Calculations on a neutral Bi vacancy (site 1 of 3) in Bi3SbTe6 (Cm, no. 8) (30 atoms per supercell, pure elements as reference) with PET-MAD-S 1.6+D3(BJ) (machine-learned potential) yield a defect formation enthalpy ΔH_f of 2.35 eV.
With rev-vdW-DF2, we obtain for the (010) surface of Sn2Ge4Se3Te3 (Cm) (6.3 Å film) an E_vac − E_VBM of 4.89 eV.
Calculations on the Sn4Cu (110) surface (Ccce, no. 68) (film 11.1 angstroms in thickness) with revPBE yield a work function of 3.93 eV.
With DFT (PBEsol), we obtain for a N dopant on an O site (site 2 of 7) in orthorhombic Ti2La2O7 (Cmc2_1, no. 36) (7.14% N doping) a lattice parameter a of 3.929 Å, a b of 25.48 Å, a cell parameter along the c axis of 5.499 Å, a mean nearest-neighbor distance d_NN of the dopant site of 1.917 Å and a volume change per atom of 0.618 %.
Calculations on beta-FeB (Pnma, no. 62) with DFT-LDA yield a mean density of states in a window of roughly ±0.2 eV centred on E_F of 0.832 states/eV per atom, a spin polarisation near the Fermi level of -77.27 % and a largest single-site spin moment (m_max) of 1.112 μ_B. In experiments on FeB (Pnma), the ordered moment is 1.1 μB (for Fe, 4 K, magnetisation).
With DFT (PBE), we obtain for a 2D slab of ordered Hf0.5Ti0.5GeTe4 an enthalpy of formation of -0.41 eV/atom.
With LDA (VWN), we obtain for the layered MoLiO2 (11-20) surface (R-3m, no. 166) (film 8.3 angstroms in thickness) (remark: doubtful: it includes the strain energy of another functional's geometry) a surface energy σ of 2.08 J m-2.
With DFT (PBEsol), we obtain for Ru4HfSrSi4 (C2/m, no. 12) (remark: without LO-TO splitting) a top zone-centre optical mode of 430 cm^-1.
With HSE06@PBE, we obtain for a 2D slab of MoSeTe (P-3m1, no. 164) (layer count 2) a computed band gap of 1.04 eV.
Calculations on a neutral Li-on-V antisite in Li2VO2 (C2/m) (30-atom cell) with DFT (PBEsol) yield an average outward displacement of the defect's nearest neighbors of 0.022 Å and a greatest distance moved by any host atom of 0.121 Å.
Calculations on La3Ca4Sr (Im-3m, no. 229) with DFT (r2SCAN) yield an enthalpy of formation of 0.10 eV/atom.
With DFT (PBE), we obtain for a Co dopant on a Fe site (site 3 of 4) in Ni2Fe3 (P4/mmm, no. 123) (16.7% Co doping) a mean density of states in a window of roughly ±0.4 eV centred on E_F of 0.916 states/eV per atom, a spin polarisation near the Fermi level of -26.55 %, a net μ_spin per cell of 16.38 μ_B and a largest single-site spin moment (m_max) of 2.511 μ_B.
Calculations on the Mo2C (010) surface (Pbcn, no. 60) (film 6.1 angstroms in thickness) with DFT (PBE) yield an average nearest-neighbor distance of 2.075 Å, a height difference between the highest and lowest nuclei in the film of 4.638 Å and a minimum distance between any two atoms of 2.038 Å.
With MS2, we obtain for the CuLaOTe (100) surface (P4/nmm, no. 129) (film 8.3 angstroms in thickness) an E_vac − E_VBM of 3.11 eV.
With DFT (PBE), we obtain for a Pb dopant on a Bi site in AlFe2BiO6 (R3, no. 146) (on 1 of 4 sublattice sites) a lattice parameter a of 5.226 Å, a cell parameter along the c axis of 14.25 Å, an average nearest-neighbor distance at the 6-coordinate dopant site of 2.541 Å and a volume change per atom of -0.319 %.
With HSE06@PBE, we obtain for Rb3KSeS4 (R3m, no. 160) a computed band gap of 1.86 eV.